Calculated properties

* PbZnO₂ in P3₁21, No. 152: PBE0@PBE calculated band-gap energy 3.60 eV
* AlN, neutral N vacancy in a sheet, 32-atom cell: GGA-PBE total spin magnetic moment of the cell 1 μB, largest local spin magnetic moment μ_spin 0.041 μB
* VWN₂ in Imm2, No. 44, Mn substituting for vanadium, 1 in 8: r2SCAN+rVV10 density of states N(E) averaged over approximately E_F ± 0.4 eV 0.401 states/eV per atom, spin polarization near E_F 4.92 %, total spin magnetic moment of the cell 4.799 μB, largest local spin magnetic moment μ_spin 3.497 μB
* hafnium disulfide, Sb substituting for S in a sheet, 4.17% Sb: GGA-PBEsol (remark: doubtful) total spin magnetic moment of the cell 0.002 μB, largest local spin magnetic moment μ_spin 0.001 μB
* germanium monosulfide, Cl substituting for S in a sheet, 1 in 16: GGA-PBEsol calculated widest DOS gap near the Fermi level E_F 0.869 eV, calculated energy gap between occupied and unoccupied states 0.000 eV
* RuRhAl₂ in P4/mmm, No. 123, (110)-oriented surface, 6.4 Å film: SevenNet-0 (machine-learned potential) surface energy γ 2.19 J/m²
* wurtzite GaSb in P63mc, (10-10) surface, 3.7 Å film: GGA-PBEsol mean nearest-neighbour (NN) spacing 2.617 Å, geometric slab thickness excluding atomic radii 2.034 Å, min. internuclear distance 2.617 Å
* TaNbC2 in P-6m2, (11-20) surface, 7.5 Å film: LDA mean nearest-neighbour (NN) spacing 2.118 Å, geometric slab thickness excluding atomic radii 5.907 Å, min. internuclear distance 2.020 Å
* niobium pentoxide in Pmmn, No. 59, (010)-oriented surface, 12.9 Å film: GGA-PBEsol E_vac − E_CBM 4.60 eV; vs measured: Nb2O5 (phase not stated): electron affinity = 4.25 eV (from conduction band minimum versus vacuum)
* Mg₂CdZnS₄ in R3̄m, No. 166: GGA-PBEsol a 3.679 Å, unit-cell parameter c 36.06 Å, crystallographic density D_x 4.179 g cm⁻³, mean nearest-neighbour (NN) spacing 2.581 Å, min. internuclear distance 2.544 Å
* Cs2TiBrCl5 in I4mm: PET-MAD-S 1.6+D3(BJ) (machine-learned potential) formation energy per atom -2.18 eV per atom
* Si3As3N in P63/m: GGA-PBEsol volume 20.1 A^3/atom
* potassium tetrachloroaurate in P2₁/c, No. 14, Pt substituting for Au (site 2 of 2), 1 in 4: GGA-PBEsol total spin magnetic moment of the cell 1 μB, largest local spin magnetic moment μ_spin 0.466 μB
* Mo2SSe3 in P3m1, Cl substituting for S, 1 in 4: vdW-DF-cx calculated widest DOS gap near the Fermi level E_F 0.539 eV, calculated energy gap between occupied and unoccupied states 0.000 eV
* In₂Ga₃AlAs₅P in Cm, No. 8: GGA-PBEsol volume 24.0 A^3/atom
* Ge2N2O in Cmc21, (010) surface, 5.8 Å film: LDA (remark: doubtful: it includes the strain energy of another functional's geometry) surface energy γ 1.75 J/m²
* wakefieldite (yttrium orthovanadate), neutral H at an interstitial site, 36-atom cell: GGA-PBEsol calculated widest DOS gap near the Fermi level E_F 2.860 eV, calculated energy gap between occupied and unoccupied states 0.000 eV; vs measured: undoped YVO4 (zircon, I41/amd): band gap = 3.8 eV (single crystal, optical absorption and reflectance)
* CdHg₂Te₃ in P3m1, No. 156, (112̄0)-oriented surface, 6.9 Å film: LDA IP 5.25 eV
* phenacite-type germanium nitride, neutral Ge on the N site (site 2 of 2), 28-atom cell, Ge-rich: LDA (remark: doubtful: it includes the strain energy of another functional's geometry) E_form 3.73 eV
* A15 Zr₃Sn in Pm3̄n, No. 223, neutral vacant Sn site, 32-atom cell, Sn-rich: GGA-PBEsol E_form 4.39 eV
* CdI2-type tin diselenide, nanosheet, 3 layers: PBE+D3(BJ) mean nearest-neighbour (NN) spacing 2.731 Å, distance between the outermost atomic planes 15.23 Å, mean layer spacing 6.017 Å
* Ti2Ni2AlSb in R3m, neutral Ni vacancy (next to 3 Al, 1 Sb and 4 Ti), 24-atom cell, from the pure elements: GGA-PBEsol E_form 2.76 eV
* chalcopyrite magnesium silicon nitride, neutral vacant N site, 32-atom cell: PBE+D4 total spin magnetic moment of the cell 0.995 μB, largest local spin magnetic moment μ_spin 0.396 μB
* 2H-copper indium oxide, (112̄0)-oriented surface, 5.0 Å film: GGA-PBEsol E_vac − E_CBM 4.35 eV